TiHfSi (P6₃/mmc) was studied in DFT-PBEsol, where its lowest zone-centre optic mode frequency (negative when imaginary) equals 110.0 cm-1.
Within DFT-PBEsol, RuCo₂Si₆ (P3̄m1) (-3% uniaxial strain along [0001]) is found to have a mean strain normal to the load axis of 1.108 %.
Sn₂PbSi₅ (Cm) was studied in GFN1-xTB (tight binding) (remark: without LO-TO splitting), where its highest phonon wavenumber at q = 0 (without LO–TO splitting) equals 437 cm-1.
Within rSCAN, WC-type CrC (P-6m2) (-3% biaxial strain in the (0001) plane) is found to have a volume per atom of 8 A^3/atom.
Within PET-OMAD-S (machine-learned potential), CsNaClI (R3m) is found to have a volume per atom of 36 A^3/atom.
A 2D form of ordered In₀.₇₅Ga₀.₂₅S (+1% biaxial strain in its plane) was studied in HSE03 (remark: doubtful), where its IP equals 6.8 eV.
zircon-type scandium(III) phosphate (I4₁/amd) (-1.5% uniaxial strain along [110]) was studied in DFT-PBEsol, where its mean strain normal to the load axis equals 0.533 %.
Within MACE-MPA-0 (machine-learned potential), Hf5C2N3 (C2/m) is found to have a modulus of rigidity (Hill average) of 183.5 GPa, a Hill Young's modulus EH of 454.3 GPa, a Voigt-Reuss-Hill Poisson ratio ν_VRH of 0.238, a longitudinal wave speed cL in a polycrystal of 6.318 km/s, a polycrystalline transverse sound velocity of 3.704 km/s and a Debye temperature from elastic constants of 535.5 K.
Ba2ZrTiO6 (P4/mmm) (+1% biaxial strain in the (100) plane, other dimensions held) was studied in PET-MAD-S 1.6 (machine-learned potential), where its E(ε) − E(0) equals 3.284 meV per atom and its ⟨σ∥⟩ (tension positive) equals 3.709 GPa.
Within DFT (LDA), FeNbS₄ (P6̄m2) is found to have a total magnetic moment per atom of 0.2 μ_B/atom.
Ge₂AsScO₅ (P3m1) was studied in DFT (LDA), where its DOS within ~0.2 eV of EF equals 0.295 states/eV per atom.
FeNi₂ (Cmmm) (+0.75% biaxial strain in the (100) plane) was studied in DFT-PBE, where its longest Fe bond length in the first coordination shell equals 2.550 Å and its lattice strain perpendicular to the (100) planes equals -0.906 %.
CsCl-type LiPd (Pm3̄m) was studied in DFT-PBE, where its DOS within ~0.2 eV of EF equals 0.333 states/eV per atom.
A 2D form of BiSbSeTe₂ (+0.8% uniaxial strain in its plane, at right angles to a shortest lattice vector) was studied in DFT-PBEsol, where its electron effective mass m* equals 0.09 m₀.
Within DFT-PBEsol, Ba2CuS3 (P-6) (at 1.5 GPa) is found to have a total magnetic moment per atom of 0.0 μ_B/atom.
Within SevenNet-l3i5 (machine-learned potential), Cu2InAlO4 (P-3m1) is found to have a volume per atom of 12 A^3/atom.
Within HSE06@PBE, Ga₄TeSeS₂ (P3m1) is found to have a calculated direct gap Eg,dir of 0.946 eV.
fluorite-type SrCl2 (Fm-3m) (+2% biaxial strain in the (001) plane) was studied in GW (G₀W₀@PBE), where its calculated direct gap Eg,dir equals 7.729 eV. Experiment gives unstrained SrCl2 (Fm-3m) a band gap of 7.5 eV (Cl K and L2).
kesterite-type copper zinc silicon selenide was studied in DFT-r2SCAN, where its stiffness matrix element C33 equals 97.94 GPa, its stiffness matrix element C44 equals 43.29 GPa, its Voigt-Reuss-Hill Poisson ratio ν_VRH equals 0.306, its longitudinal wave speed cL in a polycrystal equals 4.647 km/s, its polycrystalline transverse sound velocity equals 2.458 km/s and its Debye temperature from elastic constants equals 295.8 K.
titanium monosilicide (TiSi) (Cmmm) (-1.5% biaxial strain in the (001) plane) was studied in PET-OMAD-S (machine-learned potential), where its E(ε) − E(0) equals 5.002 meV per atom and its ⟨σ∥⟩ (tension positive) equals -3.823 GPa.
ordered ZnS₀.₅Se₀.₅ (P4̄m2) (-1% biaxial strain in the (001) plane) was studied in DFT-PBE, where its cell parameter a equals 3.915 Å, its unit-cell parameter c equals 5.652 Å, its theoretical density equals 4.635 g/cm³, its average distance from each atom to its closest neighbor equals 2.393 Å, its shortest S–neighbor distance in the first coordination shell equals 2.372 Å and its longest S bond length in the first coordination shell equals 2.372 Å.
Within DFT-PBEsol, manganous sulfide (MnS) (Fm3̄m) (remark: not the ground state) is found to have a DOS within ~0.2 eV of EF of 0.621 states/eV per atom, an average vF of 5.741 10⁵ m/s, a degree of spin polarisation around EF of -20.70 % and a largest local spin magnetic moment μ_spin of 3.830 μB. In the lab, it shows an ordered moment of 4.54 μB (for Mn, at 4.2 K, by neutron diffraction).
wurtzite aluminium arsenide (P6₃mc) was studied in r2SCAN+D3(BJ)-ATM+SOC, where its B0 equals 78 GPa. As measured, AlAs (zincblende, F-43m) has a bulk modulus of 77 GPa.
hexagonal lanthanum sesquioxide was studied in DFT-PBE, where its modulus of rigidity (Hill average) equals 36.79 GPa, its Hill Young's modulus EH equals 99.66 GPa, its stiffness matrix element C11 equals 197.4 GPa, its stiffness matrix element C12 equals 118.5 GPa and its stiffness matrix element C13 equals 77.97 GPa.
ordered In₀.₅Ga₀.₅S (P6̄m2) was studied in PBE+D3(BJ), where its B0 equals 32 GPa.
Cs4SnO4 (C2/c) was studied in DFT-r2SCAN (remark: doubtful: it includes the strain energy of another functional's geometry), where its enthalpy of formation equals -1.6 eV per atom.
Within DFT-PBE, BaNi₂GeSn (I4mm) (+2% uniaxial strain along [110]) is found to have a mean strain normal to the load axis of -0.826 %.
IrAl (Pm3̄m) (on the lattice of NiAl) was studied in DFT-PBE (remark: doubtful), where its DOS within ~0.2 eV of EF equals 0.166 states/eV per atom and its average vF equals 5.895 10⁵ m/s.
Within DFT-PBE, lutetium orthotantalate (LuTaO₄) (P4̄m2) (remark: doubtful) is found to have a volume per atom of 11 A^3/atom. Experiment gives LuTaO4 (P2/c) a volume of 11.92 Å³/atom (diffraction).
Within DFT-PBEsol, CuCo₂AlO₄ (C2/m) (at 3 GPa) is found to have a DOS within ~0.2 eV of EF of 0.356 states/eV per atom.
Within DFT-PBE, MnNiAgGe (F4̄3m) is found to have a DOS within ~0.2 eV of EF of 0.445 states/eV per atom, an average vF of 4.847 10⁵ m/s, a degree of spin polarisation around EF of 1.08 % and a largest local spin magnetic moment μ_spin of 3.952 μB.
Within PBE0@PBE, RbH₂PO₃Te (Cm) (on the lattice of KH2PO3Te) is found to have a calculated direct gap Eg,dir of 4.971 eV.